Calculations on rock-salt NaCl (Fm-3m) (at 4 GPa) with PET-OMat-S (machine-learned potential) yield a cell volume per atom of 20 Å³/atom. When NaCl (Fm-3m) at ambient pressure is measured, the volume is 22.43 Å³/atom (298 K, diffraction).